DFT results

## 2H-LiTaS₂ [P6₃/mmc]
r2SCAN+rVV10 results
V/N: 15.5 Å³ per atom

## Hg3(BO3)2 [C2/m]
DFT-PBEsol results
V/N: 14.3 Å³ per atom
experiment: Hg3(BO3)2 (R-3c): volume = 13.55 Å³/atom (293 K, diffraction)